DFT results

[TASK] NaFeAlH6 (P312), +0.75% biaxial strain in the (0001) plane: m_e* = 1.13 m_e
[AK13] hexagonal molybdenum selenide (MoSe₂) (P6̄m2), under 2 GPa pressure (remark: doubtful): m_e* = 0.77 m_e [measured: MoSe2 (1H monolayer, P63/mmc): electron mass = 0.8 m_e (monolayer, temperature dependence of Shubnikov-de Haas oscillation amplitude)]
[HSE06+D3] triclinic C₄H₅I₃O₃ (P1̄), under 6 GPa pressure: m_e* = 0.75 m_e
[GGA-PBEsol] monoclinic AgBSe₂ (C2/c): m_e* = 0.38 m_e
[r²SCAN] tetragonal SrMoO₄: m_e* = 2.52 m_e
[HSE] Cd2AlNS2 (Cmc21): m_e* = 0.21 m_e
[HSE] orthorhombic CaCO₃ (Pmmn), with the lattice vectors of SrCO₃ (remark: doubtful): m_e* = 2.15 m_e
[r²SCAN] B3 BeS: m_e* = 0.36 m_e
[GGA-PBEsol] wurtzite-stannite Cu₂CdGeS₄, under uniaxial strain of +1.6% in the [001] direction, other dimensions fixed: m_e* = 0.09 m_e
[optB88-vdW] rhombohedral SiCl₃ (R3̄), (0001)-plane biaxial strain: -2.4%, cell clamped out of plane (remark: doubtful): m_e* = 1.29 m_e
[GGA-PBEsol] Cu4AlGa3O8 (P1) (remark: doubtful: the gap is so narrow that the bands may be inverted): m_e* = 0.77 m_e
[WC] cubic cesium lithium iron chloride (Cs₂LiFeCl₆) (Fm3̄m) (remark: not the ground state): m_e* = 2.91 m_e
[r2SCAN+D3(BJ)] C24F16N2 (P21/c): m_e* = 6.93 m_e
[DFT-LDA] trigonal RbCaSbI₆ (P312) (remark: doubtful: it relaxed to a cell whose proportions differ from the given one's by over 8%): m_e* = 0.70 m_e
[PBEsol+D3(BJ)] tetragonal beryllium zinc selenide (BeZn₄Se₅) (I4̄): m_e* = 0.13 m_e
[r²SCAN] tetragonal intermetallic KSrBi (P4/nmm): m_e* = 0.19 m_e